C2H8Cl2N4Se2Zn [P-1] | rVV10 | mean electron effective mass 1.06 electron masses
MgZrNi4 [F-43m] | EAM (force field) | volume 13.9 Å³ per atom
KBiSTe [P21/m] | PET-OMAD-S+D3(BJ) (machine-learned potential) | volume 29.3 Å³ per atom
Rb2LiNF6 [Fm-3m] | PET-MAD-S 1.6 (machine-learned potential) | volume 13.0 Å³ per atom
CSe2 [P42/mnm], at 3 GPa | GLLB-SC (remark: doubtful) | hole mass (harmonic mean over directions) 0.557 m_e
K2BaIrO5 [Immm], at 2 GPa | r2SCAN-L | volume 15.5 Å³ per atom
Mg2Ti2Ir2InAl [P-4m2], ε_biax = +0.5% in the (001) plane | LAK | calculated band gap 1.03 eV
BaAs2O4 [R-3m] | r2SCAN+D3(BJ) | mean electron effective mass 1.66 electron masses
Be4CdSnS6 [P2/m] | PBEsol | formation energy -0.50 eV per atom
UIr3B2 [P6/mmm], +0.5% axial strain in the [0001] direction | PBEsol | volume 13.2 Å³ per atom [experiment: unstrained UIr3B2 (P6/mmm): volume 13.24 Å³/atom (diffraction)]
La6CoSn2 [P-62m], (0001) biaxial strain, ε_∥ = +1.5%, ε_⊥ = 0 | r2SCAN+rVV10 | density of states within about 0.2 eV of the Fermi level 1.266 states/eV per atom | energy relative to the unstrained cell 4.780 meV/atom | mean in-plane stress, positive in tension 1.609 GPa
CsRb2ReO4 [I-42m] | SCAN0 | calculated band gap 3.88 eV
C2H2N2S2 [Pbca], at 4.5 GPa | HSE06+D3(BJ) (remark: doubtful: the cells may differ in a second way, such as a distortion that only some of them made, so their differences needn't come from the stated change; without LO-TO splitting) | highest zone-center phonon frequency 3249 cm⁻¹
CaF2 [Fm-3m], +3% biaxial strain in the (110) plane, other dimensions held | HSE06 | calculated smallest direct gap 9.184 eV | hole mass (harmonic mean over directions) 2.048 m_e | mean in-plane stress, positive in tension 4.935 GPa [experiment: unstrained CaF2 (Fm-3m): smallest direct gap 12.1 eV (far-UV reflectance)]
La4SbSe2S [Fmmm] | PBEsol | volume 28.2 Å³ per atom
Hf5Ge3 [P63/mcm], at 8 GPa | PBEsol | volume 17.6 Å³ per atom